Relaxed structures from a DFT study of interstitial Co in GeTe (R3m)

They can include metastable forms and reference structures, such as a clean host or a free molecule. Learned potentials proposed many of the starting structures, and made any amorphous part.

A periodic cell (1 Co, 25 Ge and 25 Te atoms, charge -3, net moment 2 μB), relaxed in HSE06:
51
Lattice="0 0 -10.8076 10.4285 6.0209 -3.6025 0 -12.0418 -3.6025" pbc="T T T"
Te 10.383 -3.625 -16.436
Te 8.096 -7.198 -16.262
Ge 10.377 -1.385 -14.604
Ge 6.24 -8.376 -14.478
Ge 8.373 -4.776 -14.505
Ge 8.727 2.652 -14.383
Ge 10.386 5.509 -14.405
Te 2.021 -6.053 -12.88
Te 6.193 -5.995 -12.879
Te 10.423 -5.973 -12.888
Te 4.119 -2.375 -12.943
Co 10.315 3.57 -12.908
Te 4.097 -9.646 -12.826
Te 8.279 -2.404 -12.836
Te 6.217 1.203 -12.808
Te 10.308 1.01 -12.661
Ge 4.356 0.13 -10.997
Ge 2.108 -10.762 -10.937
Ge 8.261 -7.147 -10.901
Ge 8.362 -0.009 -10.876
Ge 4.207 -7.224 -10.834
Ge 6.281 -3.603 -10.845
Ge 10.389 -3.6 -10.843
Ge 1.6 -3.358 -10.804
Ge 10.405 3.621 -10.56
Te 2.043 -8.427 -9.256
Te 6.268 -8.385 -9.33
Te 8.264 -4.826 -9.277
Te 10.4 -1.237 -9.277
Te 4.12 -4.817 -9.233
Te 6.189 -1.226 -9.224
Te 2.162 -1.137 -9.218
Te 8.296 2.404 -9.249
Ge 6.057 -5.942 -7.402
Ge 2.115 -5.983 -7.298
Ge 4.229 -2.394 -7.336
Ge 6.227 1.21 -7.282
Ge 4.083 -9.665 -7.196
Ge 8.343 -2.349 -7.231
Te 2.106 -3.607 -5.683
Te 6.219 -3.617 -5.655
Te 4.201 0.039 -5.744
Te 8.367 0.02 -5.729
Te 4.123 -7.247 -5.63
Ge 2.159 -1.14 -3.836
Ge 0.009 -4.893 -3.695
Ge 2.088 -8.381 -3.643
Ge 4.143 -4.824 -3.637
Ge 6.168 -1.231 -3.596
Te 0.111 -2.319 -2.38
Te 2.067 1.175 -2.133

A periodic cell (1 Co, 25 Ge and 25 Te atoms, charge +2, net moment 3 μB), relaxed in DD-RSH-CAM:
51
Lattice="0 0 -10.8076 10.4285 6.0209 -3.6025 0 -12.0418 -3.6025" pbc="T T T"
Ge 8.304 -4.824 -14.47
Ge 10.394 -1.217 -14.453
Ge 8.324 2.191 -14.428
Te 2.064 -6.011 -12.965
Te 6.237 -6.014 -12.966
Te 4.157 -2.402 -12.956
Te 0.002 -9.598 -12.91
Te 8.352 -2.392 -12.918
Te 6.251 1.196 -12.939
Te 8.389 4.835 -12.757
Ge 4.099 -7.2 -10.944
Ge 6.169 -3.65 -10.932
Ge 2.026 -3.618 -10.916
Ge 8.305 -0.094 -10.897
Ge 4.138 -0.032 -10.858
Ge 6.205 3.578 -10.884
Ge 10.408 3.575 -10.867
Ge 0.12 0.062 -10.734
Te 8.344 -4.741 -9.45
Te 2.095 -8.415 -9.354
Te 6.258 -1.233 -9.363
Te 8.343 2.382 -9.363
Te 0.016 -4.808 -9.323
Te 4.175 -4.827 -9.337
Te 2.123 -1.228 -9.307
Te 4.155 2.395 -9.329
Co 8.296 -7.241 -8.278
Ge 8.312 4.793 -7.617
Ge 0.045 -9.656 -7.335
Ge 8.313 -2.462 -7.313
Ge 6.247 1.117 -7.341
Ge 10.354 1.141 -7.328
Ge 2.109 1.213 -7.278
Ge 2.042 -6.043 -7.245
Ge 6.057 -5.931 -7.227
Ge 4.147 -2.44 -7.246
Te 6.188 3.567 -5.899
Te 0.002 -7.245 -5.751
Te 4.165 -7.231 -5.737
Te 2.108 -3.619 -5.711
Te 6.277 -3.61 -5.722
Te 0.017 0.006 -5.733
Te 4.191 -0.007 -5.75
Te 8.339 0 -5.735
Ge 2.043 -8.449 -3.651
Ge 4.075 -4.809 -3.692
Ge 2.087 -1.161 -3.728
Ge 4.158 2.395 -3.71
Ge 6.218 -1.235 -3.641
Te 0.061 -2.448 -2.239
Te 2.102 1.211 -2.135

A periodic cell (1 Co, 25 Ge and 25 Te atoms, charge -1), relaxed in DD-RSH-CAM with forces of up to 0.19 eV/Å left:
51
Lattice="0 0 -10.8076 10.4285 6.0209 -3.6025 0 -12.0418 -3.6025" pbc="T T T"
Co 8.275 -4.896 -16.541
Ge 8.343 -4.845 -14.127
Te 0.153 -9.56 -12.934
Te 2.077 -6.052 -12.851
Te 6.26 -6.052 -12.909
Te 4.142 -2.431 -12.912
Te 8.376 -2.403 -12.894
Te 6.252 1.176 -12.927
Te 8.255 4.536 -12.717
Ge 0.036 -7.217 -10.965
Ge 4.136 -7.272 -10.852
Ge 6.177 -3.586 -10.918
Ge 6.276 3.56 -10.901
Ge 2.099 -3.674 -10.823
Ge 4.09 -0.055 -10.789
Ge 8.317 -0.06 -10.835
Ge 10.376 3.565 -10.844
Te 8.449 -4.767 -9.575
Te 2.121 -8.44 -9.349
Te 0.021 -4.872 -9.288
Te 4.202 -4.822 -9.31
Te 2 -1.209 -9.31
Te 6.242 -1.241 -9.318
Te 8.33 2.348 -9.29
Te 4.153 2.362 -9.228
Ge 0.045 -9.629 -7.413
Ge 3.991 -2.38 -7.36
Ge 2.148 1.198 -7.366
Ge 10.018 -5.832 -7.318
Ge 8.324 -2.766 -7.26
Ge 8.353 4.715 -7.313
Ge 2.039 -6.097 -7.226
Ge 6.531 -5.922 -7.201
Ge 10.377 1.149 -7.194
Ge 6.225 1.215 -7.235
Te 2.047 -10.843 -5.711
Te 0.005 -7.29 -5.71
Te 4.214 -7.234 -5.682
Te 2.096 -3.646 -5.718
Te 8.328 -0.093 -5.71
Te 0.042 -0.018 -5.687
Te 4.156 0 -5.687
Te 6.291 3.597 -5.712
Te 10.413 3.59 -5.704
Te 6.025 -3.597 -5.561
Ge 2.285 -8.342 -3.767
Ge 4.16 -4.825 -3.702
Ge 8.298 2.215 -3.732
Ge 6.217 -1.264 -3.649
Ge 2.037 -1.227 -3.631
Ge 4.092 2.357 -3.637

A periodic cell (1 Co, 25 Ge and 25 Te atoms, charge -3, net moment 2 μB), relaxed in DD-RSH-CAM:
51
Lattice="0 0 -10.8076 10.4285 6.0209 -3.6025 0 -12.0418 -3.6025" pbc="T T T"
Te 10.351 -3.647 -16.362
Te 8.164 -7.188 -16.288
Ge 6.218 -8.426 -14.517
Ge 8.337 -4.793 -14.508
Te 2.026 -6.013 -12.787
Te 6.197 -6.049 -12.778
Te 4.146 -2.42 -12.79
Te 8.266 -2.412 -12.751
Te 6.205 1.195 -12.787
Te 4.09 -9.635 -12.749
Te 10.37 -6.005 -12.737
Te 10.351 1.061 -12.685
Ge 2.28 -3.716 -11.054
Ge 4.164 -7.231 -10.964
Ge 6.251 -3.552 -10.952
Ge 2.037 -10.797 -10.929
Ge 0.031 -7.17 -10.929
Ge 8.303 -7.2 -10.94
Ge 4.181 0.029 -10.94
Ge 8.31 -0.005 -10.91
Co 0.026 -2.377 -10.067
Te 2.05 -8.41 -9.156
Te 6.191 -8.437 -9.181
Te 4.08 -4.832 -9.157
Te 8.296 -4.839 -9.184
Te 10.354 -1.209 -9.176
Te 8.28 2.395 -9.181
Te 6.196 -1.239 -9.146
Te 2.201 -1.111 -9.08
Ge 0.032 -9.564 -7.351
Ge 4.189 -9.6 -7.366
Ge 10.421 -5.767 -7.444
Ge 8.31 -2.382 -7.367
Ge 2.082 -6.006 -7.305
Ge 6.298 -5.996 -7.332
Ge 4.167 -2.434 -7.323
Ge 6.228 1.209 -7.323
Ge 10.414 1.192 -7.335
Ge 0.009 -2.38 -7.122
Te 10.38 3.608 -5.707
Te 2.045 -10.817 -5.581
Te 6.236 -3.618 -5.558
Te 4.132 0 -5.584
Te 8.284 -0.018 -5.578
Te 4.11 -7.256 -5.547
Te 2.051 -3.634 -5.531
Ge 6.274 -1.178 -3.77
Ge 8.149 2.321 -3.806
Ge 2.115 -8.435 -3.749
Ge 4.231 -4.79 -3.748
Ge 2.117 -1.163 -3.743

A periodic cell (25 Ge and 25 Te atoms), relaxed in DD-RSH-CAM:
50
Lattice="0 0 -10.8076 10.4285 6.0209 -3.6025 0 -12.0418 -3.6025" pbc="T T T"
Ge 8.33 -4.822 -14.501
Ge 10.42 -1.209 -14.503
Te 0.018 -9.623 -12.974
Te 2.109 -6.012 -12.972
Te 6.274 -6.007 -12.972
Te 4.187 -2.397 -12.978
Te 8.362 -2.4 -12.974
Te 6.275 1.213 -12.973
Te 8.361 4.826 -12.975
Ge 4.163 -7.228 -10.894
Ge 2.079 -3.618 -10.901
Ge 6.25 -3.624 -10.899
Ge 10.418 -3.618 -10.9
Ge 4.164 -0.007 -10.899
Ge 8.335 -0.004 -10.893
Ge 6.252 3.604 -10.893
Ge 10.421 3.606 -10.904
Te 2.107 -8.419 -9.375
Te 0.018 -4.807 -9.372
Te 4.19 -4.809 -9.371
Te 8.364 -4.803 -9.37
Te 2.106 -1.194 -9.373
Te 6.275 -1.193 -9.374
Te 4.191 2.417 -9.375
Te 8.364 2.419 -9.367
Ge 2.076 -6.033 -7.295
Ge 6.251 -6.028 -7.297
Ge 4.16 -2.413 -7.294
Ge 8.338 -2.418 -7.291
Ge 2.078 1.194 -7.294
Ge 6.252 1.199 -7.291
Ge 10.421 1.202 -7.292
Ge 8.339 4.808 -7.292
Te 0.021 -7.219 -5.768
Te 4.189 -7.215 -5.769
Te 2.102 -3.604 -5.771
Te 6.278 -3.601 -5.772
Te 0.017 0.007 -5.771
Te 4.194 0.012 -5.77
Te 8.365 0.011 -5.767
Te 6.279 3.624 -5.767
Ge 2.074 -8.433 -3.694
Ge 4.164 -4.826 -3.695
Ge 2.078 -1.211 -3.7
Ge 6.244 -1.21 -3.689
Ge 4.162 2.397 -3.689
Ge 8.336 2.402 -3.697
Ge 10.423 6.014 -3.696
Te 0.024 -2.396 -2.163
Te 2.104 1.21 -2.171

A periodic cell (1 Co, 25 Ge and 25 Te atoms, charge +1, net moment 2 μB), relaxed in DD-RSH-CAM:
51
Lattice="0 0 -10.8076 10.4285 6.0209 -3.6025 0 -12.0418 -3.6025" pbc="T T T"
Te 8.35 -7.217 -16.439
Ge 8.328 -4.827 -14.498
Ge 10.398 -1.231 -14.468
Te 2.077 -6.027 -12.955
Te 0.005 -9.62 -12.906
Te 4.143 -9.647 -12.92
Te 6.256 -6.027 -12.939
Te 4.175 -2.405 -12.949
Te 8.357 -2.41 -12.924
Te 6.237 1.188 -12.917
Ge 4.109 -7.213 -10.931
Ge 2.03 -3.615 -10.906
Ge 6.173 -3.644 -10.929
Ge 4.132 -0.022 -10.872
Ge 8.292 -0.041 -10.885
Ge 6.207 3.575 -10.913
Ge 10.409 3.598 -10.898
Te 8.345 -4.707 -9.38
Te 6.254 -1.216 -9.352
Te 6.092 -8.518 -9.35
Te 2.084 -8.426 -9.344
Te 0.003 -4.81 -9.339
Te 4.188 -4.826 -9.326
Te 2.1 -1.207 -9.302
Te 8.341 2.406 -9.337
Te 10.425 6.014 -9.309
Ge 8.404 4.846 -7.565
Ge 0.048 -9.666 -7.319
Ge 2.039 -6.044 -7.254
Ge 8.314 -2.475 -7.302
Ge 4.135 -2.43 -7.266
Ge 10.372 1.141 -7.331
Ge 2.093 1.205 -7.321
Ge 6.237 1.155 -7.333
Ge 6.042 -5.968 -7.226
Te 0 -7.234 -5.743
Te 4.141 -7.243 -5.699
Te 2.091 -3.597 -5.723
Te 6.262 -3.61 -5.726
Te 4.173 -0.002 -5.747
Te 8.343 0.013 -5.731
Co 8.297 4.769 -4.796
Ge 4.191 2.414 -3.76
Ge 0.155 -11.948 -3.675
Ge 2.05 -8.456 -3.674
Ge 4.115 -4.844 -3.677
Ge 2.104 -1.157 -3.728
Ge 6.223 -1.241 -3.651
Ge 8.282 2.178 -3.646
Te 0.122 -2.472 -2.183
Te 2.091 1.203 -2.092

A periodic cell (1 Co, 25 Ge and 25 Te atoms, net moment 1 μB), relaxed in DD-RSH-CAM with forces of up to 0.12 eV/Å left:
51
Lattice="0 0 -10.8076 10.4285 6.0209 -3.6025 0 -12.0418 -3.6025" pbc="T T T"
Te 10.427 -3.638 -16.447
Ge 10.183 -1.372 -14.555
Ge 8.353 -4.837 -14.524
Te 2.102 -6.034 -12.975
Te 8.315 -2.446 -12.867
Te 6.298 1.181 -12.862
Te 6.291 -6.035 -12.846
Te 4.196 -2.404 -12.847
Te 8.398 4.79 -12.838
Te 10.343 1.209 -12.741
Ge 4.396 -7.292 -11.05
Ge 2.155 -3.414 -11.056
Ge 8.351 -0.018 -10.89
Ge 6.256 3.58 -10.851
Ge 8.308 -7.232 -10.835
Ge 6.23 -3.652 -10.806
Ge 4.166 -0.058 -10.831
Ge 10.405 3.566 -10.839
Co 2.122 -6.01 -10.18
Te 0.02 -12.025 -9.258
Te 2.11 -1.208 -9.27
Te 4.21 2.415 -9.255
Te 8.367 2.392 -9.263
Te 8.346 -4.834 -9.225
Te 6.263 -1.226 -9.224
Te 10.413 -1.235 -9.186
Te 2.065 -8.531 -9.143
Te 4.295 -4.77 -9.119
Ge 0.009 -9.653 -7.29
Ge 6.26 -6.059 -7.253
Ge 8.309 -2.451 -7.275
Ge 4.165 -2.419 -7.253
Ge 6.179 1.165 -7.275
Ge 10.383 1.159 -7.298
Ge 2.051 1.178 -7.224
Ge 2.031 -6.075 -7.14
Te 6.285 3.603 -5.668
Te 4.188 -7.241 -5.627
Te 2.099 -3.622 -5.625
Te 6.276 -3.624 -5.624
Te 4.195 0.028 -5.634
Te 8.34 -0.022 -5.64
Ge 2.042 -8.485 -3.691
Ge 4.209 -4.817 -3.698
Ge 6.266 -1.22 -3.719
Ge 10.375 5.935 -3.676
Ge 2.078 -1.223 -3.645
Ge 4.141 2.377 -3.634
Ge 8.319 2.358 -3.62
Te 0.044 -2.41 -2.051
Te 2.102 1.201 -2.057

A periodic cell (1 Co, 25 Ge and 25 Te atoms, charge -1), relaxed in DD-RSH-CAM with forces of up to 0.14 eV/Å left:
51
Lattice="0 0 -10.8076 10.4285 6.0209 -3.6025 0 -12.0418 -3.6025" pbc="T T T"
Co 8.273 -4.889 -16.517
Ge 8.342 -4.843 -14.119
Te 0.153 -9.566 -12.917
Te 6.253 -6.052 -12.903
Te 4.137 -2.428 -12.908
Te 8.374 -2.4 -12.893
Te 6.251 1.181 -12.929
Te 2.071 -6.053 -12.849
Te 8.261 4.545 -12.729
Ge 0.035 -7.213 -10.966
Ge 4.139 -7.269 -10.853
Ge 6.175 -3.584 -10.921
Ge 6.269 3.562 -10.9
Ge 2.1 -3.674 -10.83
Ge 4.1 -0.058 -10.788
Ge 8.317 -0.06 -10.837
Ge 10.382 3.566 -10.849
Te 8.446 -4.774 -9.592
Te 2.119 -8.437 -9.351
Te 0.02 -4.87 -9.288
Te 4.201 -4.82 -9.313
Te 2.008 -1.21 -9.306
Te 6.242 -1.24 -9.316
Te 8.331 2.347 -9.296
Te 4.152 2.366 -9.237
Ge 0.054 -9.625 -7.411
Ge 3.992 -2.378 -7.362
Ge 2.143 1.194 -7.365
Ge 10.013 -5.83 -7.294
Ge 8.322 -2.831 -7.26
Ge 8.351 4.704 -7.317
Ge 2.036 -6.099 -7.233
Ge 6.558 -5.89 -7.2
Ge 10.371 1.147 -7.189
Ge 6.229 1.214 -7.234
Te 2.049 -10.839 -5.716
Te 0.005 -7.292 -5.715
Te 4.209 -7.232 -5.675
Te 2.094 -3.646 -5.721
Te 8.324 -0.095 -5.705
Te 0.043 -0.017 -5.688
Te 4.159 0.002 -5.685
Te 6.292 3.599 -5.713
Te 10.412 3.584 -5.708
Te 6.018 -3.591 -5.549
Ge 2.284 -8.34 -3.784
Ge 4.155 -4.825 -3.698
Ge 8.299 2.209 -3.744
Ge 6.217 -1.259 -3.65
Ge 2.04 -1.23 -3.632
Ge 4.094 2.362 -3.638

A periodic cell (1 Co, 25 Ge and 25 Te atoms, charge -1, net moment 2 μB), relaxed in DD-RSH-CAM with forces of up to 0.12 eV/Å left:
51
Lattice="0 0 -10.8076 10.4285 6.0209 -3.6025 0 -12.0418 -3.6025" pbc="T T T"
Ge 8.313 -4.859 -14.331
Te 6.248 1.212 -12.856
Te 0.109 -9.595 -12.764
Te 2.055 -6.069 -12.793
Te 6.235 -6.057 -12.805
Te 4.176 -2.441 -12.849
Te 8.323 -2.434 -12.8
Te 8.29 4.655 -12.723
Ge 0.009 -7.255 -10.921
Ge 4.135 -7.273 -10.903
Ge 1.996 -3.672 -10.9
Ge 6.252 -3.646 -10.938
Ge 4.124 -0.017 -10.858
Ge 8.333 -0.02 -10.873
Ge 6.238 3.598 -10.916
Ge 10.383 3.562 -10.845
Te 8.373 -4.824 -9.353
Te 2.075 -1.224 -9.287
Te 2.08 -8.454 -9.243
Te 4.161 -4.856 -9.228
Te 0.008 -4.825 -9.229
Te 6.274 -1.213 -9.246
Te 10.427 -1.224 -9.243
Te 4.136 2.374 -9.193
Te 8.335 2.396 -9.249
Te 10.417 5.985 -9.2
Ge 8.398 -2.237 -7.476
Ge 5.974 -6.202 -7.401
Ge 2.099 -6.037 -7.354
Ge 0.038 -9.638 -7.341
Ge 4.129 -2.46 -7.255
Ge 6.183 1.12 -7.294
Ge 10.413 1.13 -7.255
Ge 2.087 1.19 -7.318
Ge 8.329 4.79 -7.337
Co 8.308 -4.867 -6.54
Te 8.34 -0.032 -5.682
Te 4.117 -7.278 -5.615
Te 2.108 -3.658 -5.648
Te 4.189 -0.023 -5.626
Te 6.237 3.591 -5.626
Te 6.112 -3.615 -5.521
Ge 4.187 2.39 -3.752
Ge 2.078 -8.461 -3.672
Ge 4.167 -4.864 -3.716
Ge 2.087 -1.244 -3.669
Ge 6.213 -1.254 -3.637
Ge 8.302 2.363 -3.65
Te 0.022 -2.423 -2.042
Te 2.088 1.179 -2.039
Ge 0.206 -0.079 -0.271

A periodic cell (1 Co, 25 Ge and 25 Te atoms, charge -2, net moment 3 μB), relaxed in DD-RSH-CAM:
51
Lattice="0 0 -10.8076 10.4285 6.0209 -3.6025 0 -12.0418 -3.6025" pbc="T T T"
Te 10.427 -3.598 -16.465
Ge 10.42 -1.195 -14.611
Ge 8.305 -4.806 -14.545
Te 4.165 -2.397 -12.997
Te 2.052 -6.022 -12.861
Te 6.242 -6.001 -12.897
Te 8.323 -2.407 -12.865
Te 6.235 1.208 -12.863
Te 10.381 1.191 -12.862
Te 8.35 4.798 -12.887
Ge 6.419 -3.671 -11.127
Ge 4.19 0.189 -11.124
Ge 1.878 -3.718 -11.042
Ge 8.345 0.015 -10.977
Ge 10.393 3.595 -10.975
Ge 4.099 -7.233 -10.911
Ge 10.345 -3.599 -10.905
Ge 6.214 3.552 -10.905
Co 4.178 -2.392 -10.125
Te 2.061 -8.393 -9.284
Te 6.257 -8.416 -9.259
Te 8.303 -4.795 -9.312
Te 4.158 2.383 -9.313
Te 10.411 6.003 -9.287
Te 4.122 -4.95 -9.154
Te 1.934 -1.159 -9.154
Te 10.387 -1.221 -9.226
Te 6.374 -1.121 -9.177
Te 8.295 2.402 -9.227
Ge 2.042 -6.024 -7.371
Ge 8.315 -2.414 -7.366
Ge 6.226 1.204 -7.367
Ge 6.179 -6.035 -7.295
Ge 2.024 1.165 -7.294
Ge 10.373 1.186 -7.346
Ge 8.262 4.761 -7.35
Ge 4.138 -2.413 -7.178
Te 4.135 -7.21 -5.684
Te 2.049 -3.62 -5.656
Te 8.324 0.004 -5.677
Te 10.398 3.605 -5.656
Te 6.239 -3.621 -5.625
Te 4.141 0.01 -5.624
Ge 4.133 -4.835 -3.792
Ge 2.038 -1.208 -3.792
Ge 6.27 -1.182 -3.775
Ge 8.335 2.415 -3.8
Ge 1.984 -8.452 -3.748
Ge 4.149 2.39 -3.738
Ge 10.375 5.98 -3.707
Te 2.083 1.202 -2.089

A periodic cell (1 Co, 25 Ge and 25 Te atoms, charge -3), relaxed in DD-RSH-CAM:
51
Lattice="0 0 -10.8076 10.4285 6.0209 -3.6025 0 -12.0418 -3.6025" pbc="T T T"
Te 10.411 -3.63 -16.437
Te 8.189 -7.219 -16.25
Ge 10.351 -1.325 -14.558
Ge 6.232 -8.43 -14.49
Ge 8.77 2.673 -14.469
Ge 8.294 -4.849 -14.441
Te 2.045 -6.008 -12.897
Te 6.207 -6.001 -12.861
Te 4.13 -2.357 -12.876
Te 8.335 -2.368 -12.895
Te 4.135 -9.636 -12.81
Te 6.246 1.22 -12.804
Te 10.338 1.1 -12.645
Ge 1.64 -3.321 -10.954
Ge 4.342 0.12 -11.014
Ge 2.074 -10.81 -10.902
Ge 8.197 -7.183 -10.923
Ge 10.397 -3.664 -10.867
Ge 0.013 -0.491 -10.948
Ge 8.311 0.011 -10.887
Ge 4.17 -7.264 -10.819
Ge 6.18 -3.641 -10.774
Ge 10.388 3.613 -10.715
Co 0.006 -2.382 -9.458
Te 6.254 -8.395 -9.277
Te 8.312 -4.824 -9.295
Te 10.402 -1.223 -9.258
Te 0.024 -11.987 -9.249
Te 2.089 -8.394 -9.217
Te 4.129 -4.79 -9.231
Te 6.218 -1.202 -9.208
Te 8.228 2.365 -9.189
Te 2.181 -1.129 -9.123
Ge 6.093 -5.995 -7.357
Ge 6.241 1.215 -7.354
Ge 4.173 -2.4 -7.299
Ge 10.374 1.093 -7.32
Ge 2.015 -6.015 -7.236
Ge 8.291 -2.357 -7.216
Te 4.184 -7.219 -5.689
Te 4.191 0.034 -5.671
Te 8.351 0.015 -5.673
Te 2.127 -3.586 -5.646
Te 6.271 -3.594 -5.615
Ge 2.182 -1.127 -3.87
Ge 4.091 -4.784 -3.662
Ge 2.005 -8.449 -3.569
Ge 6.145 -1.226 -3.643
Ge 4.08 2.356 -3.642
Te 0.084 -2.335 -2.388
Te 2.091 1.178 -2.069

A periodic cell (1 Co, 25 Ge and 25 Te atoms, charge -3), relaxed in DD-RSH-CAM with forces of up to 0.14 eV/Å left:
51
Lattice="0 0 -10.8076 10.4285 6.0209 -3.6025 0 -12.0418 -3.6025" pbc="T T T"
Te 8.185 -7.163 -16.303
Ge 8.28 -4.826 -14.5
Ge 10.348 -1.184 -14.506
Te 0.001 -9.655 -12.804
Te 2.08 -6.005 -12.801
Te 6.235 -6.008 -12.805
Te 10.406 -6.004 -12.751
Te 4.166 -2.387 -12.775
Te 8.333 -2.368 -12.768
Te 6.219 1.203 -12.778
Te 4.138 -9.626 -12.738
Te 10.384 1.088 -12.706
Ge 2.249 -3.688 -11.065
Ge 4.091 -7.273 -10.955
Ge 8.316 -7.231 -10.953
Ge 8.284 0.007 -10.951
Ge 2.039 -10.818 -10.932
Ge 6.195 -3.593 -10.918
Ge 10.393 -3.588 -10.903
Ge 4.141 -0.005 -10.935
Ge 6.211 3.585 -10.947
Ge 10.413 3.613 -10.72
Co 0.038 -2.344 -10.019
Te 2.1 -8.386 -9.153
Te 6.228 -8.421 -9.178
Te 4.132 -4.772 -9.212
Te 8.336 -4.791 -9.194
Te 10.41 -1.188 -9.203
Te 8.331 2.426 -9.165
Te 6.233 -1.207 -9.141
Te 2.247 -1.088 -9.067
Ge 10.417 -5.809 -7.464
Ge 4.15 -9.618 -7.399
Ge 6.208 -6.077 -7.297
Ge 2.029 -6.031 -7.296
Ge 4.144 -2.436 -7.34
Ge 8.253 -2.429 -7.348
Ge 6.189 1.18 -7.311
Ge 10.397 1.209 -7.345
Te 10.406 3.63 -5.704
Te 2.083 -10.82 -5.567
Te 4.177 -7.222 -5.568
Te 6.276 -3.591 -5.562
Te 4.171 0.022 -5.576
Te 8.318 0.005 -5.561
Te 2.066 -3.598 -5.543
Ge 6.248 -1.198 -3.788
Ge 8.105 2.302 -3.814
Ge 2.045 -8.467 -3.699
Ge 4.166 -4.835 -3.711
Ge 2.074 -1.179 -3.717
